Computed values

- Ti₄NbGa₃ [I4/mmm, no. 139]: LDA V/N 15.1 Å3/atom
- Ge₅Si₅C₄ [R3m, no. 160], at 6 GPa: r²SCAN V/N 14.4 Å3/atom
- Na₂Li₄UO₆ [P3̄m1, no. 164]: PBEsol V/N 13.1 Å3/atom
- SrMg₂Li₆ [Immm, no. 71]: HSE06 V/N 25.9 Å3/atom
- CdGeTeO₆ [P312, no. 149]: PBEsol V/N 12.0 Å3/atom
- ScAgGa [P6̄2m, no. 189]: PET-OMat-S (machine-learned potential) V/N 18.7 Å3/atom
- NbW₆ [C2/m, no. 12]: LDA V/N 15.7 Å3/atom
- CsAuF₄ [P4/mmm, no. 123]: SG4 V/N 19.9 Å3/atom
- FeOBr [P2/c, no. 13]: LDA V/N 16.0 Å3/atom
- K₄CdCl₆ [R3̄c, no. 167], -1.5% (0001) biaxial strain: MACE-MPA-0 (machine-learned potential) V/N 29.8 Å3/atom [experimental value: unstrained K4CdCl6 (R-3c): volume 28.41 Å³/atom (diffraction)]
- cubic KTaO₃, +1% (110) biaxial strain: r2SCAN-L V/N 13.0 Å3/atom [experimental value: unstrained KTaO3 (Pm-3m): volume 12.69 Å³/atom (298 K, diffraction)]
- Co₆SiGe₃ [Cm, no. 8], uniaxially strained by -2.4% along [001]: PET-OMAD-S (machine-learned potential) V/N 12.0 Å3/atom
- TiPd₂Al [P6₃/mmc, no. 194]: r²SCAN V/N 15.8 Å3/atom
- Cu₄AgAl₅ [P4/mmm, no. 123]: HSE06 V/N 14.1 Å3/atom
- sodalite-type Sr₄Al₆O₁₂Te: HSE06 V/N 18.0 Å3/atom
- NbB₄ [Immm, no. 71]: PET-OMat-S (machine-learned potential) V/N 9.2 Å3/atom
- InAl₃S₄ [P6₃mc, no. 186]: r2SCAN+D3(BJ) V/N 22.7 Å3/atom
- Ti₂PtSe₆ [C2/m, no. 12], at 1.5 GPa: vdW-DF-C09 V/N 21.2 Å3/atom
- gamma′-Ni₃Al [Pm3̄m, no. 221]: r²SCAN V/N 11.0 Å3/atom
- Ba6Pt5O15 [R32]: PET-OMat-S (machine-learned potential) V/N 16.3 Å3/atom
- Ru₂Ni₃Al₃Si₂ [Amm2, no. 38], +1% (001) biaxial strain: PBEsol V/N 12.1 Å3/atom
- Ca4Sn2S3O5 [Pm], +1% biaxial strain in the (001) plane: HSE06 V/N 17.7 Å3/atom
- Ti₂FeCo₂ [Immm, no. 71]: PBEsol V/N 12.7 Å3/atom
- C₃H₃BrN₂O₃ [P2₁/m, no. 11]: r2SCAN+D3(BJ) V/N 11.7 Å3/atom
- TaW₇ [P4/mmm, no. 123], +1% (100) biaxial strain: r²SCAN V/N 16.4 Å3/atom
- TiSn₂NbSe₈ [P3m1, no. 156]: rVV10 V/N 25.0 Å3/atom
- Zn₄STe₃ [R3m, no. 160]: LDA V/N 25.5 Å3/atom
- alpha-quartz SiO2 [P3121]: non-SCC DFTB (tight binding) V/N 12.3 Å3/atom [experimental value: volume 12.55 Å³/atom (diffraction)]
- NbCo₃Si₂ [P4/mmm, no. 123]: PBEsol V/N 11.4 Å3/atom
- NbW₂AgAl₅ [C2, no. 5]: PBEsol (remark: doubtful: it relaxed to a cell whose proportions differ from the given one's by over 8%) V/N 15.8 Å3/atom
- Ag₂CuIn₂ [C2/m, no. 12], -1.5% (010) biaxial strain: PET-MAD-S 1.6 (machine-learned potential) V/N 18.3 Å3/atom
- CrIr₃Ru₂ [Amm2, no. 38], uniaxially strained by -1% along [010]: r²SCAN V/N 13.5 Å3/atom